In the lab, Be4B (P4/nmm) shows a = 3.365, c = 7.05 Å (tetragonal). We ran r²SCAN on tetraberyllium boride (Be₄B) (space group P4/nmm, no. 129) and found that its length of lattice vector a is 3.349 Å and its unit-cell parameter c is 6.998 Å.
Experiment gives GdRh (Pm-3m) a Debye temperature of 198 K (CsCl type, polycrystal, calorimetric, heat pulse calorimetry). We ran B3LYP on GdRh (space group Pm-3m) and found that its Debye temperature is 221 K.
We ran r²SCAN on TaNi3 (space group P21/m) and found that its net spin moment is 0.0 μ_B/atom.
Measurements on LiCl (Fm-3m) find an electronic permittivity of 2.75. We ran GGA-PBEsol on rock-salt LiCl (space group Fm-3m) (on the r2SCAN structure) (remark: on the structure from r²SCAN) and found that its clamped-ion dielectric permittivity ε(∞) is 3.03.
We ran r²SCAN0 on CaZn2P2 (space group P-3m1) and found that its E_f is -0.9 eV per atom.
Experiment gives CuBr (F-43m) a bulk modulus of 38.7 GPa. We ran rVV10 on γ-CuBr (space group F-43m) and found that its incompressibility is 46 GPa.
When CeOs4P12 (Im-3) is measured, a = 8.063 Å (filled skutterudite, LaFe4P12 type). When filled skutterudite CeOs₄P₁₂ is calculated with rVV10, the length of lattice vector a is 8.204 Å.
In experiments on As2O5 (P212121), the formation enthalpy is -221.1 kcal/mol (298 K). When As2O5 (space group P212121) is calculated with HSE, the E_f is -1.1 eV per atom.
When Ta₄AlC₃ MAX phase is calculated with r²SCAN+D4, the E_f is -0.6 eV per atom.
In the lab, CuCrO2 (R-3m) shows a formation enthalpy of -670.8 kJ/mol (delafossite 3R, powder, 298 K, third-law analysis of literature emf data with measured heat capacity). When cuprous chromite (CuCrO₂) (space group R3̄m, no. 166) is calculated with BEEF-vdW, the E_f is -1.5 eV per atom.
When VCo3 (space group P63/mmc) is calculated with optB88-vdW, the E_f is -0.2 eV per atom.
When Ba₄Ag₃Ge₂₀ (space group Pm3̄n, no. 223) is calculated with revPBE+D3, the E_f is -0.3 eV per atom.
In the lab, ThSi (Pnma) shows a formation enthalpy of -30.6 kcal/mol (298 K). When ThSi (space group Pnma) is calculated with B3LYP, the E_f is -0.7 eV per atom.
Experimentally, GeS (Pnma) has a refractive index of 3.5 (single crystal, 298 K, zero-frequency limit, electronic part only). When α-germanium monosulfide is calculated with RPBE (remark: it relaxed far from the starting structure; of the electrons alone, at long wavelengths), the refractive index (RI) is 2.24 and the birefringence is 0.868.
We ran vdW-DF-cx on La₅Si₃ (space group I4/mcm, no. 140) and found that its net spin moment is 0.0 μ_B/atom.
When full-Heusler Cu₂MnIn is calculated with GGA-PBE, the E_f is 0.1 eV per atom.
In the lab, NdB6 (Pm-3m) shows a volume of 10.05 Å³/atom (diffraction). When NdB6 (space group Pm-3m) is calculated with RPBE, the average volume per atom is 10 Å³/atom.
As measured, ZnBr2 (I41/acd) has a volume of 29.42 Å³/atom (diffraction). We ran GGA-PBE on zinc bromide (ZnBr₂) (space group I4₁/acd, no. 142) (remark: it relaxed far from the starting structure) and found that its average volume per atom is 37 Å³/atom.
Experimentally, Ce2O3 (P-3m1) has a band gap of 2.4 eV. We ran LAK on cerium sesquioxide (Ce₂O₃) (space group P3̄m1, no. 164) and found that its computed energy band gap is 0.9 eV.
When K₂CuNbS₄ (space group Fddd, no. 70) (geometry: r2SCAN-rVV10) is calculated with LAK, the computed smallest direct band-gap energy E_g,dir is 2.47 eV.
When NiWO4 (space group P2/c) is calculated with BLYP, the maximum Gamma-point phonon wavenumber with the LO-TO correction is 802 1/cm.
We ran GGA-PBE on hausmannite (trimanganese tetraoxide) (remark: the highest polar mode's) and found that its zone-centre transverse optical phonon frequency is 553 1/cm.
As measured, CsAuBr3 (I4/mmm) has a = 7.787 Å (tetragonal distorted perovskite, single crystal, 298 K, single-crystal X-ray diffraction). When tetragonal CsAuBr₃ perovskite is calculated with RPBE, the length of lattice vector a is 8.418 Å and the unit-cell parameter c is 12.549 Å.
Experiment gives TlI (Pm-3m) a zone-centre TO phonon of 53 cm⁻¹ (CsCl type, infrared absorption). When cubic thallium(I) iodide is calculated with PET-OMAD, harmonic, on a structure that the potential relaxed and DFT didn't (remark: without LO-TO splitting), the maximum zone-center phonon frequency (no LO-TO splitting) is 30 1/cm.
When rock-salt calcium selenide is calculated with r²SCAN+D4, the second-order elastic constant C33 is 120 GPa, the second-order elastic constant C44 is 29.9 GPa and the second-order elastic constant C66 is 29.9 GPa.
Experimentally, GaN (P63mc) has a cohesive energy of 901 kJ/mol (heats of formation). We ran r²SCAN on wurtzite gallium nitride (space group P6₃mc, no. 186) and found that its atomization energy per atom is 4.44 eV per atom.
When EuCdGeS4 (Ama2) is measured, the band gap is 2.5 eV. When EuCdGeS₄ (space group Ama2, no. 40) is calculated with HSEsol, the computed smallest direct band-gap energy E_g,dir is 2.05 eV.
When antifluorite sodium selenide (space group Fm3̄m, no. 225) (geometry: r2SCAN-rVV10) is calculated with LAK, the computed energy band gap is 3.0 eV.
Experimentally, TiS3 (P21/m) has a band gap of 1.3 eV. When titanium trisulfide (TiS₃) (space group P2₁/m, no. 11) (geometry: r2SCAN-rVV10) is calculated with r²SCAN with its own U and V, the computed energy band gap is 1.2 eV.
When KTaO3 (Pm-3m) is measured, the bulk modulus is 230 GPa. When KTO (KTaO₃) (space group Pm3̄m, no. 221) is calculated with rev-vdW-DF2, the incompressibility is 198 GPa.
Measurements on RbCl (Fm-3m) find an electronic permittivity of 2.19. When B1 rubidium chloride is calculated with r²SCAN+rVV10, the clamped-ion dielectric permittivity ε(∞) is 2.29.
As measured, CaI2 (P-3m1) has a formation enthalpy of -533 kJ/mol (298 K). When calcium iodide (CaI₂) (space group P3̄m1, no. 164) is calculated with r²SCAN, the E_f is -1.9 eV per atom.